Computed values

When In2PSb in C2/m is calculated with HSE06, the atomic volume is 24.2 Å³/atom.

We ran PBEsol on MoP in P-6m2 and found that its atomic volume is 14.1 Å³/atom. In the lab, MoP (P-6m2) shows a volume of 14.35 Å³/atom (diffraction).

When rhombohedral Ge$_3$Si$_{11}$ in R3m (+1.6% uniaxial strain along [1-100]) is calculated with HSE06, the atomic volume is 20.8 Å³/atom.

We ran OFR2 on orthorhombic Y$_4$Se$_3$O$_4$ in Amm2 and found that its atomic volume is 17.6 Å³/atom.

We ran HSE06 on monoclinic In$_2$AlGaTe$_4$ in Cm and found that its atomic volume is 32.4 Å³/atom.

When rhombohedral Cd$_3$Hg$_2$S$_5$ in R3m (-2% uniaxial strain along [0001]) is calculated with SevenNet-l3i5+D3(BJ) (machine-learned potential), the atomic volume is 25.4 Å³/atom.

We ran SCAN+rVV10 on triclinic MgCdHgSeTe$_2$ in P1 and found that its atomic volume is 31.5 Å³/atom.

When rhombohedral In$_3$Ga$_2$Al$_2$P$_7$ in R3m is calculated with r2SCAN, the atomic volume is 22.6 Å³/atom.

We ran PBEsol on monoclinic Hf$_3$Zn$_2$CdGa$_6$ in C2/m and found that its atomic volume is 16.5 Å³/atom.

When hexagonal HfAgZn in P-6m2 is calculated with LAK, the atomic volume is 18.6 Å³/atom.

We ran PBEsol on rhombohedral SnHfO$_3$ in R3m and found that its atomic volume is 14.2 Å³/atom.

We ran PET-MAD-S 1.6 (machine-learned potential) on monoclinic Pd$_3$PtGe$_4$ in Pm and found that its atomic volume is 16.3 Å³/atom.

When ZrNi4In in F-43m is calculated with LDA, the atomic volume is 12.8 Å³/atom.

When 4H-GaSe is calculated with CHGNet 0.3.0+D3(BJ) (machine-learned potential), the atomic volume is 23.8 Å³/atom. As measured, it has a volume of 24.41 Å³/atom (diffraction).

We ran rVV10+SOC on trigonal InGa$_3$PSb$_3$ in P3m1 and found that its atomic volume is 29.6 Å³/atom.

When orthorhombic Sn$_3$Ge$_2$ in Imm2 (at 0.5 GPa) is calculated with HSE06, the atomic volume is 29.8 Å³/atom.